{"compound": "tetragonal SnAl4", "space_group": "I4/mmm", "method": "MACE-MPA-0 (machine-learned potential)", "remark": "without LO-TO splitting", "highest phonon wavenumber at q = 0 (without LO–TO splitting) [1/cm]": 249}
{"compound": "cubic zirconium monocarbide", "method": "PBEsol", "remark": "without LO-TO splitting", "highest phonon wavenumber at q = 0 (without LO–TO splitting) [1/cm]": 444, "experimental value": "zone-centre TO phonon 13 THz, or 434 cm⁻¹ (zone-centre optical mode, TO and LO not distinguished)"}
{"compound": "monoclinic Al4PAs2Sb", "space_group": "Cm", "method": "PET-MAD-S 1.6+D3(BJ) (machine-learned potential)", "remark": "without LO-TO splitting", "highest phonon wavenumber at q = 0 (without LO–TO splitting) [1/cm]": 413}
{"compound": "CdHg3SeTe3", "space_group": "Pmm2", "method": "Stillinger-Weber (force field)", "remark": "without LO-TO splitting", "highest phonon wavenumber at q = 0 (without LO–TO splitting) [1/cm]": 228}
{"compound": "trigonal zirconium ditelluride", "space_group": "P-3m1", "system": "+1% (0001) biaxial strain", "method": "LDA", "remark": "without LO-TO splitting", "highest phonon wavenumber at q = 0 (without LO–TO splitting) [1/cm]": 219}
{"compound": "CuAu-ordered Ga2PAs", "space_group": "P-4m2", "system": "+1% (001) biaxial strain, out-of-plane dimension fixed", "method": "PBE", "remark": "without LO-TO splitting", "highest phonon wavenumber at q = 0 (without LO–TO splitting) [1/cm]": 323}
{"compound": "InS", "space_group": "P63/mmc", "method": "LDA", "remark": "without LO-TO splitting", "highest phonon wavenumber at q = 0 (without LO–TO splitting) [1/cm]": 299, "experimental value": "InS (Pnnm): highest zone-centre phonon 317.6 cm⁻¹ (single crystal, 300 K, Raman scattering)"}
{"compound": "PtIn2", "space_group": "Fm-3m", "system": "+1% biaxial strain in the (001) plane", "method": "PET-OMat-S (machine-learned potential)", "remark": "without LO-TO splitting", "highest phonon wavenumber at q = 0 (without LO–TO splitting) [1/cm]": 130}
{"compound": "tetragonal PbSnO2", "space_group": "P4mm", "system": "+3.6% (001) biaxial strain", "method": "LDA", "remark": "without LO-TO splitting", "highest phonon wavenumber at q = 0 (without LO–TO splitting) [1/cm]": 395}
{"compound": "tetragonal HZO", "space_group": "P-4m2", "method": "PBE+U", "remark": "without LO-TO splitting", "highest phonon wavenumber at q = 0 (without LO–TO splitting) [1/cm]": 634}
{"compound": "rhombohedral Al2NP", "space_group": "R3m", "system": "+1% [1-100] uniaxial strain, lateral dimensions fixed", "method": "PBEsol", "remark": "without LO-TO splitting", "highest phonon wavenumber at q = 0 (without LO–TO splitting) [1/cm]": 636}
{"compound": "rhombohedral BaSnO2", "space_group": "R3m", "method": "SevenNet-0 (machine-learned potential)", "remark": "without LO-TO splitting", "highest phonon wavenumber at q = 0 (without LO–TO splitting) [1/cm]": 441}
{"compound": "orthorhombic W2MoSi6", "space_group": "C222", "system": "ε_[001] = -1%, uniaxial", "method": "optB88-vdW", "remark": "without LO-TO splitting", "highest phonon wavenumber at q = 0 (without LO–TO splitting) [1/cm]": 412}
{"compound": "orthorhombic InBPAs", "space_group": "Pmm2", "method": "r2SCAN", "remark": "without LO-TO splitting", "highest phonon wavenumber at q = 0 (without LO–TO splitting) [1/cm]": 614}
{"compound": "cubic NaSn3", "space_group": "Pm-3m", "system": "ε_[001] = +2.4%, uniaxial", "method": "MACE-MPA-0 (machine-learned potential)", "remark": "without LO-TO splitting", "highest phonon wavenumber at q = 0 (without LO–TO splitting) [1/cm]": 152}
{"compound": "tetragonal PZO", "space_group": "P4mm", "system": "+0.75% (001) biaxial strain", "method": "MACE-MPA-0 (machine-learned potential)", "remark": "without LO-TO splitting", "highest phonon wavenumber at q = 0 (without LO–TO splitting) [1/cm]": 546}